DFT results

At the PBE0@PBE level, the (11-20) surface of Zn3SSeTe (space group P3m1) (4.1 Å film) shows an electron affinity (EA) of 2.64 eV.
At the PBE level, triclinic HfZrTi6O16 (space group P1) shows an average electron effective mass of 0.75 m₀.
At the PBEsol level, hexagonal tungsten(VI) oxide (space group P6/mmm) shows a lattice constant a of 7.403 Å, a lattice parameter c of 3.808 Å, a density of 6.390 g/cm^3, an average nearest-neighbor distance of 1.905 Å and a closest atom–atom distance of 1.904 Å. As measured, WO3 (P6/mmm) has a = 7.298, c = 3.899 Å (powder, diffraction). As measured, WO3 (P21/c) has a density of 7.16 g/cm³.
According to PBEsol, cubic praseodymium (Pr) (space group Fm-3m) has a net magnetic moment μ of 1.83 μB per atom.
At the PBE level, the (11-20) hexagonal W2CSi surface (space group P-6m2) (t_film = 10.4 Å) shows a density of states within about 0.2 eV of the Fermi energy of 0.460 states/eV per atom.
According to LDA, elemental silver (Ag) has a density of states within about 0.2 eV of the Fermi energy of 0.251 states/eV per atom and a ⟨v_F⟩ of 14.70 10⁵ m/s.
According to AM05, monoclinic Rb2N2O3Se2S (space group Pm) (remark: doubtful: the cell and its end members may not have kept one structure) has a formation energy referenced to the Pm phases of Rb2N2O3S3 and Rb2N2O3Se3 of 37.90 meV per atom.
At the r2SCAN level, hexagonal ZrTi3 (space group P6_3/mmc) (remark: doubtful: it includes the strain energy of another functional's geometry) shows a formation enthalpy of 0.04 eV atom⁻¹.
At the r2SCAN level, an ultrathin sheet of Ge2IBr3 shows an ionization potential (IP) of 6.29 eV.
According to LDA, the (100) surface of Ni2MnGa (space group I4/mmm) (3.7 Å film) (remark: doubtful: it includes the strain energy of another functional's geometry) has a surface formation energy of 2.27 J/m^2.
According to PET-OMat-S+D3(BJ) (machine-learned potential), CsPbBrCl2 (space group P4/mmm) has a polycrystalline shear modulus in the Voigt-Reuss-Hill approximation of 9.48 GPa, an aggregate Young's modulus Y (VRH) of 24.96 GPa and a frequency of the highest optical mode at Γ in the computed cell of 130.2 cm-1.
At the r2SCAN+D3(BJ)-ATM level, the (11-20) ferroelectric lithium tantalate surface (t_film = 5.2 Å) shows a theoretical E_g^dir of 4.452 eV. In experiments on bulk LiTaO3 (R3c), the smallest direct gap is 4.9 eV (298 K).
According to revPBE, the (001) surface of MnP-type NiSi (space group Pnma) (5.5 Å film) has a work function φ of 4.16 eV. As measured, NiSi (Pnma) has a work function of 4.82 eV.
At the PET-OMat-S (machine-learned potential) level, orthorhombic B5P3As2 (space group Imm2) shows a compression modulus of 139 GPa.
According to PBEsol, PbGe3 (space group P3m1) has a density of states within about 0.2 eV of the Fermi energy of 0.162 states/eV per atom.
At the PBE+D3(BJ) level, a Bi-on-S substitution (site 3 of 3) in trigonal Hf2TiS3Se3 (space group P3m1) (1 out of 12) (remark: doubtful: the moment doesn't fit the electron count, so bands are partly filled on this k-mesh) shows a net spin magnetization integrated over the cell of 0.534 μB and a maximum local spin moment of 0.061 μB.
According to PET-MAD-S 1.6 (machine-learned potential), a neutral N vacancy (site 1 of 6) in monoclinic In7AlN8 (space group Cm) (32-atom cell, chemical potentials of the pure elements) has an E_f of 1.58 eV.
According to r2SCAN, neutral interstitial N in delta′-niobium mononitride (36-atom simulation cell, N-rich chemical potentials) has an E_f of 4.26 eV.
At the PBE+D3(BJ) level, an ultrathin sheet of monoclinic Ge2SiP3 (space group Cm) (1L) shows an ionization potential (IP) of 5.67 eV.
According to r2SCAN, monoclinic HfZr3Si4 (space group Pm) (remark: doubtful: it includes the strain energy of another functional's geometry) has a formation enthalpy of -0.94 eV atom⁻¹.
According to PBEsol, the (010) orthorhombic CoNiGeSi surface (space group Pmc2_1) (t_film = 11.6 Å) has an average nearest-neighbor distance of 2.257 Å, a height difference between the highest and lowest nuclei in the film of 10.38 Å and a closest atom–atom distance of 2.191 Å.
At the PET-OMat-S (machine-learned potential) level, triclinic AlInGa4P3As3 (space group P1) shows a V/N of 23.1 Å³ per atom.
At the HSE06@PBE level, a sheet of BiSb3Se2Te4 (space group Pm) (1 layer) (remark: doubtful) shows an electron affinity (EA) of 3.89 eV.
At the PBE level, Ti6CN5 (space group C2/m) shows a formation enthalpy of -1.61 eV atom⁻¹.